Calculated properties

1. CuTaO$_{3}$ in No. 12: r²SCAN+D3(BJ)-ATM lowest optical phonon at the zone centre (negative if imaginary) 44.49 cm⁻¹, mean electronic relative permittivity 4.969, long-wavelength refractive index (mean over directions) 2.229
2. CaBi2ZrO6 in R3, at 4.5 GPa: r²SCAN0 calculated band gap 5.2 eV
3. MgHg$_{3}$ZnTe$_{5}$ in No. 160: r²SCAN lattice constant a 4.572 Å, lattice constant c 55.93 Å, density 6.540 g/cm³, mean distance to the nearest neighbour 2.774 Å, shortest distance from Hg to its first shell of neighbours 2.822 Å, longest distance from Hg to its first shell of neighbours 2.848 Å
4. MgCd$_{4}$Se$_{5}$ in No. 82: GGA-PBEsol (remark: doubtful) mean electronic relative permittivity 7.006, long-wavelength refractive index (mean over directions) 2.647
5. AlSb in No. 136: PET-MAD-S 1.6 (machine-learned potential) volume 31 Å³ per atom [experiment: AlSb (F-43m): volume 28.86 Å³/atom (diffraction)]
6. Mg$_{2}$Si$_{2}$PSb$_{3}$ in No. 5: MACE-MPA-0 (machine-learned potential) (remark: without LO-TO splitting) top optical phonon 396 cm⁻¹
7. TiTaAl$_{2}$ in No. 47: LDA volume 16 Å³ per atom
8. Sn4PbGeSi2 in I-4: r²SCAN+SOC volume 30 Å³ per atom
9. CuAlC$_{4}$N$_{4}$ in No. 215: HSE calculated band gap 4.5 eV
10. Zr$_{4}$SnC$_{2}$As in No. 187: AM05 energy of formation -1.0 eV per atom
11. Sr$_{3}$Ca$_{3}$PbS$_{8}$ in No. 166: r²SCAN calculated smallest direct gap 0.580 eV
12. YCoIn2 in Cmcm: GGA-PBEsol volume 20 Å³ per atom
13. Ba2TiFeO6 in Fm-3m: GGA-PBEsol (remark: doubtful) bulk modulus 181 GPa
14. MnPtO$_{4}$ in No. 109: GGA-PBEsol (remark: not the ground state) net moment 0.5 μB per atom
15. LiAgHgSiSe$_{3}$Te in No. 1: HSE volume 26 Å³ per atom
16. Ag$_{2}$CdGeSe$_{3}$Te in No. 8, +0.8% biaxial strain in the (010) plane: r²SCAN (remark: without LO-TO splitting) top optical phonon 258 cm⁻¹
17. SnGe$_{5}$Si$_{2}$ in No. 160: PET-MAD-S 1.6 (machine-learned potential) volume 24 Å³ per atom
18. Ba2TiSnO6 in Amm2: AK13 calculated smallest direct gap 3.266 eV
19. CsTlZrF$_{6}$ in No. 149: PET-MAD-S 1.6 (machine-learned potential) (remark: without LO-TO splitting) top optical phonon 557 cm⁻¹
20. Hf$_{2}$GaC in No. 166: GGA-PBEsol lowest optical phonon at the zone centre (negative if imaginary) 117.8 cm⁻¹, resistivity from phonons at 300 K (in the basal plane) 12.02 μΩ cm, resistivity from phonons at 300 K (along c) 41.71 μΩ cm, electron-phonon coupling constant λ 0.275, electrons' mean free path at 300 K 11.06 nm
21. Ca$_{2}$SF$_{2}$ in No. 164, +4.5% shear strain between [0001] and [1-100]: AM05 calculated smallest direct gap 3.863 eV
22. CrMn2Pd in Fm-3m: MACE-MPA-0 (machine-learned potential) (remark: doubtful: the cell is unstable against strain in DFT) shear modulus (Hill average) 52.05 GPa, Young's modulus (Hill average) 138.4 GPa, elastic constant C11 165.1 GPa, elastic constant C12 119.7 GPa, elastic constant C44 89.80 GPa, Poisson's ratio (Hill average) 0.329
23. Ba5Bi2OS in P4/mmm: GGA-PBEsol lowest optical phonon at the zone centre (negative if imaginary) -93.92 cm⁻¹
24. RuRhZnSn in F-43m: r²SCAN (remark: doubtful: differences from other cells or methods may come from unequal k-meshes, smearings or other settings; without LO-TO splitting) top optical phonon 209 cm⁻¹
25. CoPt$_{3}$ in No. 12: HSE12s net moment 0.9 μB per atom [experiment: Co0.25Pt0.75 (Pm-3m): saturation moment per atom 0.7 μB]
26. MnGaGe in No. 129, -2.4% uniaxial strain along [100], other dimensions held: HSE (remark: doubtful) lowest optical phonon at the zone centre (negative if imaginary) 80.58 cm⁻¹
27. TiTeSe$_{2}$S$_{2}$ in No. 2: rVV10 (remark: without LO-TO splitting) top optical phonon 292 cm⁻¹
28. BaNiSn$_{3}$ in No. 107, -1% biaxial strain in the (001) plane: r²SCAN strain normal to the (001) plane 0.718 %
29. Ti in P6/mmm, -1.5% uniaxial strain along [0001]: MEAM (force field) (remark: without LO-TO splitting) top optical phonon 252 cm⁻¹
30. Pb4GeTe5 in I4/mmm: optB88-vdW mean electron mass 0.16 electron masses
31. Sc$_{3}$GaN in No. 221: SevenNet-0 (machine-learned potential) shear modulus (Hill average) 55.24 GPa, Young's modulus (Hill average) 142.5 GPa, elastic constant C11 224.4 GPa, elastic constant C12 57.12 GPa, elastic constant C44 41.59 GPa, Poisson's ratio (Hill average) 0.290
32. CaTe in No. 216, at 1.5 GPa: HSE calculated band gap 3.7 eV [experiment: CaTe (Fm-3m) at ambient pressure: optical gap 4.1 eV]